At the PBEsol level, Sn2P2TeSe (space group Imm2, No. 44) shows a lowest optical phonon at the zone centre (negative if imaginary) of 20.88 cm⁻¹. According to PET-MAD-S 1.6 (machine-learned potential), Al5B2P2N5 (space group R3m, No. 160) (remark: without LO-TO splitting) has a highest zone-center phonon frequency of 1163 cm-1. At the r²SCAN+D3(BJ) level, InGaS2 (space group R3m) shows a volume of 24 Å³/atom. According to HSE06+D3, CO2 (space group P4_2/mnm, No. 136) (at p = 2 GPa) (remark: without LO-TO splitting) has a highest zone-center phonon frequency of 2436 cm-1. Experiment gives CO2 (alpha-CO2 (cubic), Pa-3) a highest zone-centre phonon of 2344 cm⁻¹ (film, 65 K, infrared transmission spectroscopy). According to r²SCAN+D3(BJ)-ATM, YAlV2O8 (space group I-4) has a mean electron effective mass of 4.27 m_e. According to HSE06, HfRh2Zn (space group Fm-3m, No. 225) (lattice parameters set to HfAu2Zn values) has a theoretical band gap of 0.0 eV. According to N12, Ga3Al3P2Sb4 (space group P3m1, No. 156) (remark: without LO-TO splitting) has a highest zone-center phonon frequency of 418 cm-1. According to PET-OMAD-S+D3(BJ) (machine-learned potential), Ga2Te2Se (space group Cm, No. 8) has a highest zone-centre vibration of the computed cell of 259.0 cm⁻¹. According to PET-OMat-S (machine-learned potential), Fe3Co4Ge (space group P4/mmm, No. 123) (at p = 2 GPa) has a lowest optical phonon at the zone centre (negative if imaginary) of 125.1 cm⁻¹. At the HSEsol level, InLa2 (space group Cmcm) shows a density of states within about 0.2 eV of the Fermi level of 0.807 states/eV per atom. At the rVV10 level, MoVS3Te (space group P3m1, No. 156) shows an elastic constant C13 of 12.43 GPa, an elastic constant C33 of 56.63 GPa, an elastic constant C44 of 9.56 GPa, a largest spin moment on one atom of 0.670 μB and a Poisson's ratio (Hill average) of 0.277. At the PBEsol level, MgCd5S6 (space group R3, No. 146) (lattice parameters set to MgCd5Se6 values) (remark: doubtful) shows a mean electronic relative permittivity of 6.003 and a long-wavelength refractive index (mean over directions) of 2.450. At the rVV10 level, CuAg3Br4Cl4 (space group C2/m, No. 12) (remark: doubtful) shows a density of states within about 0.4 eV of the Fermi level of 0.577 states/eV per atom, a largest spin moment on one atom of 0.473 μB and an energy of mixing from AgBrCl and CuBrCl in the P2/m structure of -9.405 meV/atom. At the PBEsol level, Al5P4As (space group I-4m2) shows a volume of 21 Å³/atom. At the SevenNet-l3i5 (machine-learned potential) level, YZr2Al (space group P4/mmm, No. 123) (lattice parameters set to ScZr2Al values) shows a lowest optical phonon at the zone centre (negative if imaginary) of 111.8 cm⁻¹. At the HSE06+D3 level, S (space group Cmme, No. 67) (at p = 1 GPa) shows a lowest optical phonon at the zone centre (negative if imaginary) of 60.98 cm⁻¹. At the RPA@r²SCAN level, LaOH (space group F-43m) shows a formation energy of -2.3 eV/atom. At the PBEsol level, CaPb4Se4S (space group I4/m) shows a volume of 27 Å³/atom. At the HSE12 level, hexagonal diamond Si (space group P63/mmc) (-0.5% uniaxial strain along [0001]) shows a volume of 20 Å³/atom. When unstrained Si (Fd-3m) is measured, the volume is 20.02 Å³/atom (diffraction). At the r2SCAN level, MgCdHgZnO4 (space group Cm) shows a volume of 14 Å³/atom. At the PBEsol level, SrAl2O4 (space group C2, No. 5) (+1.5% (010) biaxial strain) (remark: without LO-TO splitting) shows a highest zone-center phonon frequency of 888 cm-1. According to MS-B86bl, Y6Al2O (space group Fm-3m) has a volume of 25 Å³/atom. According to PBEsol+D3(BJ)+SOC, SrLa2S2H4 (space group I4/mmm, No. 139) has a bulk modulus of 72 GPa. At the HSE06 level, Sc6InN7 (space group Immm) shows a lowest optical phonon at the zone centre (negative if imaginary) of 108.2 cm⁻¹.